## B-ditantalum pentoxide
r²SCAN results
calculated smallest direct gap: 3.791 eV
lab value: Ta2O5 (Amm2): band gap 4.0 eV (powder, diffuse reflectance)

## NaCl-type lutetium monosulfide, biaxial ε∥ = -1%, (110) plane
GGA-PBEsol results
remark: doubtful: the k-mesh, or the interpolation on it, may be too coarse
density of states within about 0.2 eV of the Fermi level: 0.396 states/eV per atom
mean Fermi velocity: 9.553 10⁵ m/s

## ZnSiSb2 (space group No. 123)
GGA-PBE results
mean Fermi velocity: 9.691 10⁵ m/s

## AlBiS3 (space group No. 161), at 0.5 GPa
PET-OMAD-S (machine-learned potential) results
volume: 20.8 Å³/atom

## Bi2S2Te (space group No. 109)
PET-MAD-S 1.6 (machine-learned potential) results
formation energy: -0.16 eV/atom

## In4Si3O12 (space group No. 220)
GGA-PBE results
volume: 12.9 Å³/atom

## ordered Al0.5In0.5N (space group No. 166)
GGA-PBE results
density: 6.577 g/cm³
mean distance to the nearest neighbour: 2.158 Å
lattice constant a: 3.103 Å
lattice constant c: 15.43 Å
mean distance from the Al site to its 6 nearest neighbours: 2.106 Å

## AuLaGe (space group No. 186)
MACE-MPA-0 (machine-learned potential) results
formation energy: -0.89 eV/atom

## ordered Hg0.5Zn0.5Se (space group No. 156)
PBE+U results
calculated band gap: 0.00 eV

## In2AuCu2 (space group No. 156), keeping the Ni2AuIn2 lattice
GGA-PBEsol results
mean distance to the nearest neighbour: 2.549 Å
mean distance from the Cu site to its 11 nearest neighbours: 2.702 Å

## Nb4TiZrN6 (space group No. 5), (001) biaxial strain, ε∥ = +1.6%, ε⊥ = 0
GGA-PBEsol results
density of states within about 0.4 eV of the Fermi level: 0.424 states/eV per atom
energy relative to the unstrained cell: 11.14 meV/atom
mean in-plane stress, positive in tension: 10.39 GPa

## SnGe3 (space group P-3m1), -0.8% biaxial strain in the (0001) plane
LDA results
volume: 24.2 Å³/atom

## In3PSb2 (space group No. 139)
r²SCAN results
volume: 25.9 Å³/atom

## ZrHf3C3O (space group No. 47)
r²SCAN results
volume: 12.4 Å³/atom

## ordered Ta0.75Nb0.25Si (space group No. 47)
PET-OMat-S (machine-learned potential) results
volume: 17.2 Å³/atom

## ordered Zr0.75Hf0.25O2 (space group No. 25), under uniaxial strain of +3% in the [001] direction, other dimensions fixed
r²SCAN results
mean distance to the nearest neighbour: 2.059 Å
shortest distance from O to its first shell of neighbours: 2.048 Å
longest distance from O to its first shell of neighbours: 2.699 Å

## SnAg3 (space group No. 225)
GGA-PBEsol results
formation energy: 0.00 eV/atom
lab value: SnAg3 (Pmmn): formation enthalpy -18.8 kJ/mol (extrapolated from measurements at 327 to 427 K, at 298 K, by electromotive force measurements)

## AlB2N3 (space group No. 186), (0001) biaxial strain, ε∥ = +1%, ε⊥ = 0
HSE06@PBE results
calculated band gap: 5.28 eV

## Pb3Se2Te (space group P-3m1), -0.75% biaxial strain in the (0001) plane
r²SCAN results
energy relative to the unstrained cell: 0.829 meV/atom
mean in-plane stress, positive in tension: -0.548 GPa

## Fe2CuNi5 (space group Pmmm)
GGA-PBE results
spin polarisation near the Fermi level: -53.62 %
largest spin moment on one atom: 2.919 μB

## SnHfS4 (space group No. 12)
PBE+D3(BJ) results
volume: 22.3 Å³/atom

## rutile germanium(IV) oxide, keeping the VO2 lattice
PET-OMat-S (machine-learned potential) results
remark: doubtful: it relaxed to a cell whose proportions differ from the given one's by over 8%
bulk modulus: 153 GPa
lab value: unstrained GeO2 (rutile, P42/mnm): bulk modulus 258 GPa (K' assumed 7)

## Hf3Si3N8 (space group No. 44)
MACE-MPA-0 (machine-learned potential) results
formation energy: -1.12 eV/atom

## ZrTi2CoSi4 (space group Pm)
GGA-PBEsol results
density: 5.000 g/cm³
mean distance to the nearest neighbour: 2.406 Å
lattice constant a: 4.937 Å
lattice constant b: 3.639 Å
lattice constant c: 6.708 Å
β of the conventional cell: 99.14 °